DFT results

| crystal | space group | system | method | computed bandgap [eV] | measured |
|---|---|---|---|---|---|
| AgLaSb2 | P4/nmm | +2.4% equibiaxial strain in (100) | DFT-LDA | 0.00 | unstrained AgLaSb2 (P4/nmm): band gap 0 eV (a metal, no gap) |
| Hg4S6Si | Cc | - | HSE06@PBE | 1.27 | - |
| ordered Sn0.5Si0.5O2 | Pmmm | under 5 GPa | GGA-PBEsol | 2.00 | - |
| ordered ZnSn0.5Ge0.5O3 | R3 | +1.5% (10-10) biaxial strain, out-of-plane dimension fixed | GGA-PBEsol | 1.15 | - |
| O6PtSr4 | R-3c | ε_[1-100] = +2%, uniaxial | HSE06@PBE | 3.93 | - |
| InN3Sc2 | P-3m1 | - | HSE | 2.11 | - |
| FeMnO6Y2 | Fm-3m | - | PBE+U | 0.00 | - |
| ordered Ta0.4Nb0.6C | R-3m | - | GGA-PBEsol | 0.00 | - |
| ordered PbHf0.5Ti0.5O3 | R3m | +1.5% equibiaxial strain in (11-20) | r²SCANh | 3.78 | - |
| SiO2 | Ima2 | at 4 GPa | DFT-LDA | 5.71 | SiO2 (phase not stated) at ambient pressure: band gap 9.0 eV (300 K) |
| ordered Sn0.25Si0.5Ge0.25O2 | C2 | +3.6% strain along the [010] axis, no transverse cell relaxation | HSE | 5.31 | - |
| Ba3PbS4 | Pm-3m | - | B3LYP | 2.84 | - |
| MoO3 | - | sheet | HSE | 2.87 | - |
| lead-tin yellow type I (O4Pb2Sn) | P4_2/mbc | +1.2% equibiaxial strain in (100) | PBEsol0 | 3.76 | - |
| AlO4Ta | I-4m2 | - | GGA-PBE | 2.34 | - |
| NiO6P2 | P-1 | - | HSE | 5.07 | - |